DFT results

Bi2Sb4Te6Se3, sheet; DFT-r2SCAN; formation energy -0.19 eV/atom
TiS2 [P-3m1, trigonal]; optB88-vdW; formation energy -1.64 eV/atom [expt.: formation enthalpy -407.1 kJ/mol (hexagonal, 298 K)]
Fe5Ni3B4 [Pm, monoclinic]; DFT-PBE; formation energy -0.26 eV/atom
MoSi4C5 [R3m, rhombohedral]; DFT-PBE (remark: doubtful: it includes the strain energy of another functional's geometry); formation energy -0.05 eV/atom
GaAl4P5 [Imm2, orthorhombic]; DFT-PBEsol; formation energy -0.54 eV/atom
CoAgAl2 [P4/mmm, tetragonal]; DFT-PBE; formation energy -0.33 eV/atom
Hf3TiS8 [P2/m], sheet, 1 layer; DFT (LDA) (remark: doubtful: it includes the strain energy of another functional's geometry); formation energy -1.67 eV/atom
Pb5S3Se2 [R-3m, rhombohedral]; PET-OMAD-S (machine-learned potential); formation energy -0.54 eV/atom
Sc2InAl3N6 [P3m1, trigonal]; DFT-PBE; formation energy -1.11 eV/atom
Sb2S3, 2D slab; DFT-r2SCAN (remark: doubtful: it includes the strain energy of another functional's geometry); formation energy -0.26 eV/atom
TiSn3S4Te3Se [Cm]; DFT (LDA); formation energy -0.49 eV/atom
TaWMo [I4mm, tetragonal]; PET-OMAD-S (machine-learned potential); formation energy -0.12 eV/atom
Ba2ZrTaO6 [Fm-3m, cubic]; DFT-PBE (remark: doubtful: it includes the strain energy of another functional's geometry); formation energy -3.11 eV/atom
Sr2HfTiO6 [P4/mmm, tetragonal]; DFT-PBE (remark: doubtful: it includes the strain energy of another functional's geometry); formation energy -3.25 eV/atom
Hg3Sn [C2/m, monoclinic]; DFT-r2SCAN (remark: doubtful: it includes the strain energy of another functional's geometry); formation energy 0.10 eV/atom
KRb2Bi [F-43m, cubic]; DFT (LDA); formation energy -0.43 eV/atom
Mn2AsPO8 [Amm2, orthorhombic]; DFT (LDA) (remark: doubtful: it includes the strain energy of another functional's geometry); formation energy -1.86 eV/atom
IrCoAl2 [P4/mmm, tetragonal]; DFT-PBE (remark: doubtful: it includes the strain energy of another functional's geometry); formation energy -0.74 eV/atom
In5GaAs2PSb3 [Pm, monoclinic]; PBE+D4 (remark: doubtful: it includes the strain energy of another functional's geometry); formation energy -0.07 eV/atom
PdBiSb [P-1, triclinic]; DFT (LDA); formation energy -0.23 eV/atom
CdTeMoO6 [P-421m, tetragonal]; rev-vdW-DF2; formation energy -1.67 eV/atom
Nb2Se3 [P21/m, monoclinic]; PET-OMat-S (machine-learned potential); formation energy -0.84 eV/atom
Ba2SrPbTi4O12 [Cm, monoclinic]; DFT-PBE; formation energy -2.88 eV/atom
InAl6P5As2 [Imm2]; MACE-MPA-0 (machine-learned potential); formation energy -0.53 eV/atom
TaVO5 [P21/m, monoclinic]; DFT-r2SCAN (remark: doubtful: it includes the strain energy of another functional's geometry); formation energy -2.77 eV/atom
Y2TaNbO8 [P1, triclinic]; DFT-PBEsol; formation energy -3.22 eV/atom
SnGe2O6 [C2, monoclinic]; DFT-PBE; formation energy -1.38 eV/atom
Hf8C5 [R-3m]; DFT (LDA); formation energy -0.84 eV/atom
Zn3SiSe [P3m1, trigonal]; rev-vdW-DF2; formation energy 0.04 eV/atom
Hf2Zr2CN3 [Cmmm, orthorhombic]; PBE+SOC (remark: doubtful: it includes the strain energy of another functional's geometry); formation energy -1.55 eV/atom
γ-GaSe [R3m]; r2SCAN+D3(BJ); formation energy -0.68 eV/atom [expt.: GaSe (P-6m2): formation enthalpy -159 kJ/mol (298 K)]
In2GaSe3 [Cm]; PET-OMat-S+D3(BJ) (machine-learned potential); formation energy -0.50 eV/atom